BEEF-vdW run on Na2Pd3 (space group Immm) finished: DOS within ~0.2 eV of EF = 0.524 states/eV per atom
r²SCAN run on CdZnTe2 (space group Pmc21), +4.5% shear strain between [100] and [001] finished: average nearest-neighbor distance = 2.693 Å, d_min(Zn–first shell) = 2.645 Å, distance from Zn to its farthest first-shell neighbor = 2.683 Å
GGA-PBEsol run on TiNb₂AlC₂ (space group P3m1) finished: B0 = 196 GPa
r²SCAN run on Sc₂InGaN₄ (space group Pm), lattice fixed to that of Sc₂InAlN₄ finished: lowest optical phonon frequency at Γ (imaginary shown as negative) = 104.1 cm^-1
r²SCAN run on SrMg₃Si₂ (space group Pn3̄m) (remark: doubtful: the gap is so narrow that the bands may be inverted) finished: conduction-band effective mass = 0.18 mₑ
LDA run on LaSb₂O₄Br (space group P4/mmm) finished: cell volume per atom = 16.4 Å^3/atom
vdW-DF2 run on Cu₂HgGeS₂Te₂ (space group C2), ε_biax = +2% in the (010) plane finished: lowest optical phonon frequency at Γ (imaginary shown as negative) = 31.99 cm^-1
BEEF-vdW run on WRu₃Si₄ (space group R3) finished: cell volume per atom = 13.6 Å^3/atom
rVV10 run on HfTi₂Te₆ (space group P3̄1m) finished: formation energy from the elements = -0.68 eV atom⁻¹
GGA-PBEsol run on YScAu₂Ge₂ (space group P3m1) finished: B0 = 109 GPa
r2SCAN+rVV10 run on CaSrF₂ (space group R3̄m) finished: formation energy from the elements = -3.02 eV atom⁻¹
rVV10 run on ZrV₂S₄Se₂ (space group P3̄m1) finished: theoretical density = 4.252 g/cm3, average nearest-neighbor distance = 2.487 Å, a-axis length = 3.507 Å, lattice parameter c = 17.57 Å, mean distance between the zirconium site and the 6 closest atoms = 2.550 Å
SOGGA run on tetragonal BaTiO₃, ε_biax = -1.6% in the (110) plane (remark: without LO-TO splitting) finished: highest-frequency Γ mode without LO–TO splitting = 498 cm^-1 [measured: unstrained BaTiO3 (P4mm): highest zone-centre phonon 519 cm⁻¹ (polycrystal, Raman)]
PET-MAD-S 1.6 (machine-learned potential) run on ZrVWSi₆ (space group Fmm2) finished: lowest optical phonon frequency at Γ (imaginary shown as negative) = 123.8 cm^-1
GGA-PBEsol run on Sr2Hf3O8 (space group C2/m) finished: cell volume per atom = 14.9 Å^3/atom
r2SCAN+rVV10 run on Ni₅InTe (space group P4/mmm) finished: calculated band gap = 0.00 eV
HSE run on SnSiO₄ (space group I4̄), biaxially strained by +4.5% in the (001) plane, cell otherwise fixed finished: calculated minimum direct energy gap = 5.215 eV, strain energy per atom = 8.242 meV per atom, mean in-plane stress σ∥ (positive = tensile) = 1.846 GPa
r²SCAN run on half-Heusler CoNbSb finished: cell volume per atom = 17.5 Å^3/atom
PET-MAD-S 1.6 (machine-learned potential) run on MgSc₂Zr (space group P4/mmm) finished: elastic tensor component C44 = 43.77 GPa, ν_VRH = 0.288, longitudinal wave velocity of the polycrystalline aggregate = 4.905 km/s, speed of sound (shear waves, polycrystal) = 2.675 km/s, Debye characteristic temperature from elastic data = 307.8 K
r2SCAN+D3(BJ) run on CsRbLa2O4 (space group P-6m2), +1.5% biaxial strain in the (0001) plane (remark: without LO-TO splitting) finished: highest-frequency Γ mode without LO–TO splitting = 426 cm^-1
GGA-PBEsol run on Ti₂W (space group I4/mmm), ε_biax = +3% in the (001) plane (remark: without LO-TO splitting) finished: highest-frequency Γ mode without LO–TO splitting = 288 cm^-1
TPSS run on AlZr2Ti (space group P4/mmm) (remark: doubtful: it includes the strain energy of another functional's geometry) finished: formation energy from the elements = -0.19 eV atom⁻¹
r2SCAN+D3(BJ) run on Mo2S3Te (space group Pm) finished: theoretical density = 5.777 g/cm3, average nearest-neighbor distance = 2.451 Å, a-axis length = 5.612 Å, cell length b = 3.259 Å, lattice parameter c = 6.777 Å, interaxial angle β in the conventional cell = 105.5 degrees
r²SCAN run on BaSrMg₂ (space group P4/mmm) finished: formation energy from the elements = -0.04 eV atom⁻¹